- TiRu (100)/RuSe<sub>2</sub> (100) junction: r2SCAN+rVV10 (remark: this method failed a lab check: work of separation) interfacial work of separation 3.17 J/m2
- Ag<sub>2</sub>BaSnS<sub>4</sub> (001)/CaWO<sub>4</sub> (112) junction: r2SCAN+rVV10 interfacial work of separation 0.781 J/m2, shortest interatomic distance across the interface 2.70 Å, interface dipole potential 0.264 eV
- Co<sub>2</sub>Si (101)/MgMoO<sub>4</sub> (110) junction: r2SCAN+rVV10 (remark: this method failed a lab check: work of separation) interfacial work of separation 1.16 J/m2
- TlCl (110) with a CuAlSe<sub>2</sub> (110) overlayer: r2SCAN+rVV10 with HSE06 band edges E<sub>v</sub>(film) - E<sub>v</sub>(substrate) 1.55 eV, E<sub>c</sub>(film) - E<sub>c</sub>(substrate) 1.59 eV
- Rb<sub>2</sub>P<sub>3</sub> (011) with an orthorhombic perovskite BaTiO<sub>3</sub> (100) overlayer: r2SCAN+rVV10 with HSE06 band edges E<sub>v</sub>(film) - E<sub>v</sub>(substrate) -3.29 eV, E<sub>c</sub>(film) - E<sub>c</sub>(substrate) -1.13 eV
- B4Ti3Zn (P-6m2, No. 187): r2SCAN meta-GGA mean atomic volume 10.7 Å^3/atom
- orthorhombic Ni<sub>2</sub>Rh (#63): r2SCAN meta-GGA ρ 10.28 g cm⁻³, formation energy with respect to competing phases 8 meV/atom, cohesive energy 4.91 eV per atom, density of states at the Fermi energy 0.84 per eV per atom
- orthorhombic Ti<sub>2</sub>NbB<sub>4</sub> (#44): r2SCAN meta-GGA mean atomic volume 9.9 Å^3/atom
- thortveitite-type In<sub>2</sub>Si<sub>2</sub>O<sub>7</sub>: r2SCAN meta-GGA mean atomic volume 12.0 Å^3/atom; vs measured: volume 11.89 Å³/atom (300 K, diffraction)
- P4/mmm SrNb4O6(001) on P-3m1 Nd2O2S(0001): r2SCAN+rVV10 with HSE06 band edges (remark: this method failed a lab check: a barrier's change between two metals on one substrate; 4f levels left out) electron Schottky barrier 0.834 eV, hole Schottky barrier 3.06 eV
- LaTe (100)/BaAgP (10-10) junction: r2SCAN+rVV10 (remark: this method failed a lab check: work of separation) interfacial work of separation 0.825 J/m2
- Im-3m Li(110) on Pm-3m YZn(110): r2SCAN+rVV10 interfacial work of separation 1.50 J/m2, shortest interatomic distance across the interface 2.78 Å, Φ(film) − Φ(substrate) -0.512 eV
- P-3m1 SrMg2Sb2(0001) on P-3m1 La2O3(01-11), fit 2: r2SCAN+rVV10 with HSE06 band edges E<sub>v</sub>(film) - E<sub>v</sub>(substrate) 3.53 eV, E<sub>c</sub>(film) - E<sub>c</sub>(substrate) -0.448 eV
- BaS<sub>3</sub> (001) with a Sc<sub>3</sub>InN (100) overlayer: r2SCAN+rVV10 with HSE06 band edges (remark: this method failed a lab check: a barrier's change between two metals on one substrate) electron Schottky barrier 1.61 eV, hole Schottky barrier 0.841 eV
- ZrO<sub>2</sub>–MoV interface: r2SCAN meta-GGA (remark: a learned potential made the glass; this method failed a lab check: effective work function on HfO₂) effective work function 3.96 eV
- Ac (100)/RuP<sub>2</sub> (101) junction: r2SCAN+rVV10 (remark: this method failed a lab check: work of separation) interfacial work of separation 2.83 J/m2
- Si (100)/hexagonal GaN (11-20) junction: r2SCAN+rVV10 interfacial work of separation 2.26 J/m2, shortest interatomic distance across the interface 1.79 Å, interface dipole potential 0.825 eV
- ZnO (11-20) with a K<sub>2</sub>HgO<sub>2</sub> (001) overlayer: r2SCAN+rVV10 with HSE06 band edges E<sub>v</sub>(film) - E<sub>v</sub>(substrate) -1.25 eV, E<sub>c</sub>(film) - E<sub>c</sub>(substrate) -0.484 eV
- Pm-3m ThTe(110) on Cmc21 K2S3(010): r2SCAN+rVV10 with HSE06 band edges (remark: this method failed a lab check: a barrier's change between two metals on one substrate) electron Schottky barrier 0.578 eV, hole Schottky barrier 1.79 eV
- ZnSnF<sub>6</sub> (11-20)/ZrSiO<sub>4</sub> (110) junction: r2SCAN+rVV10 interfacial work of separation 1.24 J/m2, shortest interatomic distance across the interface 1.99 Å, interface dipole potential 0.971 eV
- Rb<sub>2</sub>TeCl<sub>6</sub> (111) with a SrZn<sub>2</sub>As<sub>2</sub> (0001) overlayer: r2SCAN+rVV10 with HSE06 band edges E<sub>v</sub>(film) - E<sub>v</sub>(substrate) 2.76 eV, E<sub>c</sub>(film) - E<sub>c</sub>(substrate) 0.774 eV
- Pt (100)/RuS<sub>2</sub> (100) junction: r2SCAN+rVV10 shortest interatomic distance across the interface 2.22 Å, interface dipole potential 0.986 eV
- Zr (10-11)/NbB (010) junction, coincidence cell 2: r2SCAN+rVV10 interfacial work of separation 4.50 J/m2, shortest interatomic distance across the interface 2.73 Å, Φ(film) − Φ(substrate) -0.240 eV
- R-3m CaCN2(01-12) on F-43m ZnSe(100): r2SCAN+rVV10 interfacial work of separation 0.655 J/m2, shortest interatomic distance across the interface 2.10 Å, interface dipole potential -1.58 eV
- AlAs (110)/GaAs (110) junction: r2SCAN+rVV10 interfacial work of separation 1.84 J/m2, shortest interatomic distance across the interface 2.45 Å, interface dipole potential -0.0979 eV
- KCl (100)/BaSnO<sub>3</sub> (110) junction, coincidence cell 2: r2SCAN+rVV10 interfacial work of separation 0.424 J/m2, shortest interatomic distance across the interface 2.53 Å, interface dipole potential -0.837 eV
- Au(111) on LaAlO3(11−20) (rhombohedral perovskite structure): r2SCAN+rVV10 (remark: this method failed a lab check: a work of adhesion's change between two substrates) interfacial work of separation 0.790 J/m2, effective work of adhesion min(W<sub>sep</sub>, 2γ_metal) 0.792 J/m2, contact angle θ 111 °
- Pnnm NiSb2(101) on Fm-3m HfN(100): r2SCAN+rVV10 interfacial work of separation 1.79 J/m2, shortest interatomic distance across the interface 2.86 Å, Φ(film) − Φ(substrate) 2.55 eV
- hexagonal BN (0001) with an InAs (111)A overlayer, coincidence cell 2: r2SCAN+rVV10 with HSE06 band edges E<sub>v</sub>(film) - E<sub>v</sub>(substrate) 2.57 eV, E<sub>c</sub>(film) - E<sub>c</sub>(substrate) -2.65 eV
- BL Bi<sub>3</sub>Te<sub>4</sub>: r2SCAN+rVV10 normal stiffness per unit area 30.5 GPa/nm, shear stiffness 20.7 GPa/nm, interlayer gap between outermost atomic planes 2.65 Å
- trigonal SiTe2(0001)/hexagonal BaNiO3(10-10) Schottky contact: r2SCAN+rVV10 with HSE06 band edges (remark: this method failed a lab check: a barrier's change between two metals on one substrate) electron Schottky barrier 1.89 eV, hole Schottky barrier 1.31 eV
- bilayer TaRuS4: r2SCAN+rVV10 (remark: this method failed a lab check: work of separation) work of adhesion 0.374 J/m2